{"formula": "HfPt2Cu", "case": "(100)-oriented slab, about 8 Å thick ({110} on the underlying tetragonal axes), with Zn for the outermost Cu", "xc": "DFT-PBEsol", "nearest-neighbor distance averaged over all atoms [Å]": 2.736, "thickness excluding van der Waals radii [Å]": 6.580, "minimum distance d_min from a substitution site to any atom in the rest of the slab [Å]": 2.798}
{"formula": "(110) RuPtNi2Al2 surface", "sg": "P4mm, #99", "case": "5.9 Å film", "xc": "DFT-HSE06", "vacuum work function [eV]": 4.90}
{"formula": "Sc5AsTe5", "sg": "C2/m, #12", "case": "substitutional lutetium impurity at the scandium site (site 3 of 3), 1 in 20", "xc": "r2SCAN+SOC", "DOS within ~0.4 eV of E_F [states/eV per atom]": 0.389}
{"formula": "(010) PdAg5 surface", "sg": "Cmmm, #65", "case": "12.0 Å film", "xc": "DFT-r2SCAN", "surface formation energy [J m-2]": 1.02}
{"formula": "AuSn4", "sg": "I41/a, #88", "xc": "DFT-r2SCAN", "heat of formation [eV/atom]": 0.07, "measured": "AuSn4 (Aea2): formation enthalpy -39.5 kJ/mol (by solution calorimetry)"}
{"formula": "(010) CsVSSe2 surface", "sg": "P-1, #2", "case": "13.1 Å film", "xc": "r2SCAN+rVV10", "IP [eV]": 3.41}
{"formula": "Ti2NbGe6", "case": "(001)-oriented slab, about 14 Å thick ({0001} on the underlying hexagonal axes)", "xc": "DFT-r2SCAN", "calculated band gap E_g [eV]": 0.00}
{"formula": "PdAl", "sg": "P213, #198", "case": "substitutional platinum impurity at the palladium site, 1 in 16", "xc": "DFT-HSE06", "DOS within ~0.4 eV of E_F [states/eV per atom]": 0.228}
{"formula": "(11-20) HfTi3C2N2 surface", "sg": "R3m, #160", "case": "7.7 Å film", "xc": "DFT-r2SCAN", "vacuum work function [eV]": 3.32}
{"formula": "(010) iron(II) niobate surface", "sg": "C2/m, #12", "case": "5.6 Å film", "xc": "HSEsol", "IP [eV]": 5.11}
{"formula": "(100) Sc2In2GaN5 surface", "sg": "C2/m, #12", "case": "4.6 Å film", "xc": "DFT-r2SCAN", "nearest-neighbor distance averaged over all atoms [Å]": 2.041, "film thickness t from the outermost nuclear positions [Å]": 3.708, "minimum interatomic distance [Å]": 1.866}
{"formula": "Fr5BrClI3", "sg": "Cm, #8", "xc": "DFT-r2SCAN", "remark": "doubtful", "harmonic average of the effective mass of holes over crystal directions [m_e]": 1.825}